First-principles data

At the PET-OMAD-S (machine-learned potential) level, PbGe2Si5 (I-42m) (remark: without LO-TO splitting) shows a highest Γ-point phonon frequency of 473 1/cm.

At the HLE17 level, Cd<sub>2</sub>HgMgTe<sub>4</sub> (I-42m, tetragonal) shows a calculated energy gap of 1.33 eV.

At the AM05 level, FeIr<sub>7</sub> (Fm-3m, cubic) (at 15 GPa) (remark: not the ground state) shows a DOS within ~0.2 eV of E<sub>F</sub> of 1.071 states/eV per atom, a spin polarisation of the electronic states near the Fermi level of 7.07 % and a largest atomic spin magnetic moment of 1.059 μB.

According to DFT-LDA, ordered Cd<sub>0.5</sub>Zn<sub>0.5</sub>O (P-4m2, tetragonal) (on the lattice of MgZnO2) has a calculated energy gap of 0.00 eV.

At the rVV10 level, BaBi<sub>2</sub>Te<sub>4</sub> (R-3m, rhombohedral) shows an enthalpy of formation of -0.63 eV atom⁻¹.

According to DFT-LDA, Mg4HgO5 (I4/m) has a calculated minimum direct band gap of 2.110 eV.

At the r2SCAN meta-GGA level, Ba<sub>3</sub>O<sub>8</sub>P<sub>2</sub> (R-3m, rhombohedral) shows a V/N of 14.7 Å³/atom. Measurements on it find a volume of 14.54 Å³/atom (diffraction).

At the DFT (PBEsol) level, Co<sub>2</sub>LaLuSi<sub>2</sub> (Imma, orthorhombic) (+1.2% uniaxial strain along [100]) (remark: without LO-TO splitting) shows a highest Γ-point phonon frequency of 376 1/cm.

At the HSE06 hybrid DFT level, defect chalcopyrite cadmium aluminum selenide shows a calculated energy gap of 3.07 eV. Experimentally, CdAl2Se4 (I-4) has a band gap of 2.95 eV (single crystal, 295 K, transmittance and reflectance).

At the MACE-MPA-0 (machine-learned potential) level, PdPtSi<sub>4</sub> (P4/mmm, tetragonal) (remark: without LO-TO splitting) shows a highest Γ-point phonon frequency of 282 1/cm.

At the rVV10 level, S<sub>4</sub>SeSn (P2/m, monoclinic) (remark: without LO-TO splitting) shows a highest Γ-point phonon frequency of 321 1/cm.

According to DFT (PBEsol), AuIn<sub>2</sub>Pd (Fm-3m, cubic) has a V/N of 18.3 Å³/atom.

At the HSE06 hybrid DFT level, Al<sub>4</sub>Ga<sub>2</sub>P<sub>3</sub>Sb<sub>3</sub> (P-4m2, tetragonal) shows a calculated energy gap of 1.15 eV.

According to r2SCAN meta-GGA, Sc<sub>2</sub>Se<sub>3</sub> (scandium sesquiselenide) (C2/m, monoclinic) has a mass per unit volume of 4.489 g/cc, an average nearest-neighbor distance of 2.689 angstrom, a cell parameter a of 6.670 angstrom, a lattice parameter b of 11.54 angstrom, a c of 6.666 angstrom and a β (conventional cell) of 109.5 deg. In experiments on Sc2Se3 (Sc2S3 type, orthorhombic, Fddd), the density is 4.55 g/cm³ (298 K).

According to SG4, AgNbTa (P4/nmm, tetragonal) has an enthalpy of formation of 0.12 eV atom⁻¹.

According to r2SCAN meta-GGA, LaAgCuGa3 (P-6m2) has a product of resistivity and electron mean free path along the c direction of 15.74 10⁻¹⁶ Ω m².